{"compound": "Hf₈C₂N₃", "space_group": "C2/m", "method": "DFT (r2SCAN)", "cell length a [angstrom]": 10.56, "b [angstrom]": 6.465, "c-axis lattice parameter [angstrom]": 5.547}
{"compound": "magnesium silicide", "space_group": "P4/nmm", "method": "DFT (r2SCAN)", "cell length a [angstrom]": 4.157, "c-axis lattice parameter [angstrom]": 6.876}
{"compound": "Hf3TiS5Se3", "space_group": "Cm", "system": "P substituting for Se (next to 2 Hf and 1 Ti), 1 in 9", "method": "r2SCAN+D3(BJ)", "cell length a [angstrom]": 12.51, "b [angstrom]": 7.224, "c-axis lattice parameter [angstrom]": 5.929, "mean distance between the dopant and its 3 nearest neighbours [angstrom]": 2.498, "ΔV_atom/V_atom [%]": -1.415}
{"compound": "Zr₂TiSiO₈", "space_group": "Cmm2", "system": "Nb substitutional on Ti, site fraction 1/4", "method": "hybrid DFT (HSE06)", "cell length a [angstrom]": 6.505, "b [angstrom]": 6.563, "c-axis lattice parameter [angstrom]": 6.108, "mean distance between the dopant and its 6 nearest neighbours [angstrom]": 2.035, "ΔV_atom/V_atom [%]": 0.725}
{"compound": "Zn₂Mo₃O₈", "space_group": "P6₃mc", "method": "DFT (r2SCAN)", "remark": "doubtful: a label or description may not fit the structure that was computed", "cell length a [angstrom]": 5.757, "c-axis lattice parameter [angstrom]": 10.43, "observed": "a = 5.759, c = 9.903 Å (diffraction)"}
{"compound": "chromium aluminum carbide", "space_group": "R3m", "system": "Ti substitutional on Cr (site 2 of 2), site fraction 1/14", "method": "DFT (r2SCAN)", "cell length a [angstrom]": 2.834, "c-axis lattice parameter [angstrom]": 19.13, "mean distance between the dopant and its 3 nearest neighbours [angstrom]": 2.056, "ΔV_atom/V_atom [%]": 1.576}
{"compound": "Ba₃Fe₂SnO₉", "space_group": "P4/mmm", "system": "Zn substitutional on Fe, site fraction 1/4", "method": "DFT (r2SCAN)", "cell length a [angstrom]": 4.032, "c-axis lattice parameter [angstrom]": 12.02, "mean distance between the dopant and its 6 nearest neighbours [angstrom]": 2.147, "ΔV_atom/V_atom [%]": 1.007}
{"compound": "cristobalite-like germanium diselenide", "space_group": "I4̄2d", "system": "Mg substitutional on Ge, 10% Mg substitution", "method": "DFT (PBEsol)", "remark": "doubtful: the cell's symmetry or starting geometry may have kept it from a lower structure", "cell length a [angstrom]": 5.514, "c-axis lattice parameter [angstrom]": 10.12, "mean distance between the dopant and its 4 nearest neighbours [angstrom]": 2.574, "ΔV_atom/V_atom [%]": -4.503}
{"compound": "In₆AlAs₆Sb", "space_group": "R3m", "system": "P substitutional on As (site 6 of 6), 16.7% P substitution", "method": "DFT (r2SCAN)", "cell length a [angstrom]": 4.297, "c-axis lattice parameter [angstrom]": 74.04, "mean distance between the dopant and its 4 nearest neighbours [angstrom]": 2.594, "ΔV_atom/V_atom [%]": -1.437}
{"compound": "CsKCdPb", "space_group": "Ama2", "system": "Ba substitutional on K, 25% Ba substitution", "method": "DFT (r2SCAN)", "cell length a [angstrom]": 6.715, "b [angstrom]": 8.931, "c-axis lattice parameter [angstrom]": 11.55, "mean distance between the dopant and its 15 nearest neighbours [angstrom]": 4.234, "ΔV_atom/V_atom [%]": -1.229}
{"compound": "Sc₂CrSbO₈", "space_group": "Cmmm", "system": "Hf substitutional on Sc, site fraction 1/8", "method": "DFT (r2SCAN)", "cell length a [angstrom]": 6.521, "b [angstrom]": 6.732, "c-axis lattice parameter [angstrom]": 6.177, "mean distance between the dopant and its 6 nearest neighbours [angstrom]": 2.067, "ΔV_atom/V_atom [%]": 0.550}
{"compound": "W₃MoS₂Te₆", "space_group": "Pmm2", "system": "Sc substitutional on W (site 3 of 3), site fraction 1/6", "method": "r2SCAN+rVV10", "cell length a [angstrom]": 3.443, "b [angstrom]": 14.28, "c-axis lattice parameter [angstrom]": 5.970, "mean distance between the dopant and its 6 nearest neighbours [angstrom]": 2.859, "ΔV_atom/V_atom [%]": 2.458}